## rhombohedral Zr<sub>3</sub>WMo<sub>2</sub>N<sub>6</sub> in R3
r²SCAN+SOC results
DOS within ~0.4 eV of E<sub>F</sub>: 0.249 states/eV per atom

## rhombohedral ZnSiSb<sub>2</sub> in R3m, Ge dopant on a Si site, 1/13 substitution
r²SCAN results
DOS within ~0.4 eV of E<sub>F</sub>: 0.190 states/eV per atom

## WReO6 in P4/mmm, neutral W vacancy, 32-atom cell
GGA-PBEsol results
remark: doubtful
DOS within ~0.4 eV of E<sub>F</sub>: 0.368 states/eV per atom

## tetragonal Co<sub>2</sub>Pd in I4/mmm, Ni dopant on a Pd site, 20% Ni-doped
GGA-PBEsol results
DOS within ~0.4 eV of E<sub>F</sub>: 1.043 states/eV per atom
spin polarization near E<sub>F</sub>: -65.52 %
M<sub>tot</sub> per cell: 19.79 μ_B
maximum site-projected spin moment: 1.824 μ_B

## rhombohedral In<sub>2</sub>Al<sub>2</sub>PSb<sub>3</sub> in R3m
GGA-PBEsol results
DOS within ~0.4 eV of E<sub>F</sub>: 0.069 states/eV per atom

## tetragonal NiCo<sub>2</sub>S<sub>4</sub> (nickel cobalt sulphide) in I4<sub>1</sub>/amd, Mg dopant on a Co site, 1/8 substitution
RPBE results
DOS within ~0.4 eV of E<sub>F</sub>: 0.663 states/eV per atom

## tetragonal NaGe<sub>5</sub> in P-42<sub>1</sub>m, In dopant on a Ge site (7-fold site), 10% In-doped
GGA-PBEsol results
remark: doubtful
DOS within ~0.4 eV of E<sub>F</sub>: 0.228 states/eV per atom

## rhombohedral Ti<sub>5</sub>Al<sub>2</sub>C<sub>3</sub> in R-3m
GGA-PBEsol results
DOS within ~0.4 eV of E<sub>F</sub>: 0.352 states/eV per atom

## HfTiSi4 in Amm2
GGA-PBE results
DOS within ~0.4 eV of E<sub>F</sub>: 0.280 states/eV per atom

## cubic AcH<sub>2</sub> (actinium dihydride) in Fm-3m, F dopant on a H site, 1/32 substitution
AM05 results
DOS within ~0.4 eV of E<sub>F</sub>: 0.298 states/eV per atom

## trigonal Sn<sub>2</sub>S<sub>2</sub>SeTe in P3m1
PBE+D3(BJ) results
DOS within ~0.4 eV of E<sub>F</sub>: 0.256 states/eV per atom

## trigonal GeSi<sub>4</sub>C<sub>4</sub>Sn in P3m1, neutral vacancy on the C sublattice (site 1 of 4), cell size N<sub>atoms</sub> = 30
DFT-LDA results
DOS within ~0.4 eV of E<sub>F</sub>: 0.152 states/eV per atom

## Ca2N in R-3m
GGA-PBEsol results
DOS within ~0.4 eV of E<sub>F</sub>: 0.307 states/eV per atom

## trigonal VMo<sub>3</sub>N<sub>4</sub> in P-3m1, neutral vacancy on the N sublattice (next to 3 Mo and 3 V), cell size N<sub>atoms</sub> = 32
GGA-PBEsol results
DOS within ~0.4 eV of E<sub>F</sub>: 0.475 states/eV per atom

## body-centered cubic molybdenum
SCAN results
DOS within ~0.4 eV of E<sub>F</sub>: 0.592 states/eV per atom

## TaMoTe4, sheet
GGA-PBEsol results
remark: doubtful
DOS within ~0.4 eV of E<sub>F</sub>: 0.600 states/eV per atom

## Pt5TlSi in P4/mmm, In substituting for Tl, under +2.25% of biaxial strain in the (001) plane (on the ordered crystal's own axes), 1 in 4
GGA-PBE results
remark: doubtful
DOS within ~0.4 eV of E<sub>F</sub>: 0.454 states/eV per atom

## hexagonal HfZrAs<sub>2</sub> in P-6m2, Sn dopant on an As site (next to 6 Zr), 1/16 substitution
GGA-PBE results
DOS within ~0.4 eV of E<sub>F</sub>: 0.346 states/eV per atom

## orthorhombic Li (metallic lithium) in Cmcm
WC results
DOS within ~0.4 eV of E<sub>F</sub>: 0.465 states/eV per atom
direction-averaged Drude plasma frequency: 6.556 eV
orientation-averaged ρλ product: 9.622 10⁻¹⁶ Ω m²
experiment: Li (Im-3m): plasma energy 6.4 eV (Drude fit to optical data)

## rhombohedral ScNbCS in R3m
SCAN results
DOS within ~0.4 eV of E<sub>F</sub>: 0.333 states/eV per atom

## filled skutterudite LaFe<sub>4</sub>Sb<sub>12</sub>, neutral vacancy on the Fe sublattice, cell size N<sub>atoms</sub> = 34
GGA-PBE results
DOS within ~0.4 eV of E<sub>F</sub>: 0.412 states/eV per atom

## trigonal In<sub>2</sub>GaP<sub>2</sub>Bi in P3m1, Si dopant on a Bi site, 1/4 substitution
r²SCAN results
DOS within ~0.4 eV of E<sub>F</sub>: 0.103 states/eV per atom

## rhombohedral InGaNAs in R3m
r²SCAN results
remark: doubtful
DOS within ~0.4 eV of E<sub>F</sub>: 0.066 states/eV per atom

## MnAsS<sub>3</sub>, nanosheet
GGA-PBEsol results
remark: not the ground state
DOS within ~0.4 eV of E<sub>F</sub>: 0.529 states/eV per atom
spin polarization near E<sub>F</sub>: -72.96 %
maximum site-projected spin moment: 2.119 μ_B